{"formula": "MoSe2", "case": "nanosheet, uniaxial strain of +2.4% in the sheet plane, transverse to the shortest primitive vector", "xc": "GFN1-xTB (tight binding)", "remark": "without LO-TO splitting", "highest-frequency Γ mode without LO–TO splitting [cm^-1]": 299}
{"formula": "LiMg7", "sg": "P-6m2", "xc": "PBEsol", "length of lattice vector a [angstrom]": 3.168, "unit-cell parameter c [angstrom]": 20.30, "density [g/cm³]": 1.666, "⟨dNN⟩ [angstrom]": 3.113}
{"formula": "W3Se5S", "case": "sheet, +2% biaxial strain in its plane", "xc": "revPBE", "remark": "doubtful", "IP [eV]": 5.08}
{"formula": "cuprite Cu2O", "case": "under biaxial strain of +1.2% in the (111) plane", "xc": "rigid-ion Morse (force field)", "elastic strain energy [meV atom⁻¹]": 1.219, "average in-plane stress (tensile positive) [GPa]": 1.316}
{"formula": "MoCoIr", "sg": "#74", "xc": "r2SCAN", "remark": "doubtful: it includes the strain energy of another functional's geometry", "enthalpy of formation [eV atom⁻¹]": 0.05}
{"formula": "MgZn2O3", "sg": "Cmc21", "case": "+1% biaxial strain in the (010) plane", "xc": "PET-OMAD-S+D3(BJ) (machine-learned potential)", "elastic strain energy [meV atom⁻¹]": 1.292, "average in-plane stress (tensile positive) [GPa]": 1.788}
{"formula": "ordered Sc0.25In0.25Al0.5N", "sg": "#82", "xc": "PBE", "static dielectric constant κ": 11.1}
{"formula": "α-Ti", "sg": "P63/mmc", "case": "at 4 GPa", "xc": "PBE", "atomic volume [A^3/atom]": 16.8, "experiment": "Ti (P63/mmc) at ambient pressure: volume = 17.66 Å³/atom (diffraction)"}
{"formula": "TaVO5", "sg": "Pm", "xc": "MACE-MPA-0 (machine-learned potential)", "atomic volume [A^3/atom]": 13.2, "experiment": "TaVO5 (Pnma): volume = 16.19 Å³/atom (diffraction)"}
{"formula": "MoN", "sg": "#194", "case": "under biaxial strain of +0.8% in the (0001) plane", "xc": "PBEsol", "out-of-plane strain ε⊥ for the (0001) orientation [%]": -0.440}
{"formula": "ordered NiGe0.25Si0.75", "sg": "#146", "case": "biaxially strained by +1% in the (0001) plane, cell otherwise fixed", "xc": "PBEsol", "electronic DOS in a window of about ±0.2 eV centered on the Fermi energy [states/eV per atom]": 0.366}
{"formula": "SiC7", "sg": "#215", "case": "under biaxial strain of +1% in the (001) plane", "xc": "mBJ", "computed direct gap Eg,dir [eV]": 3.572}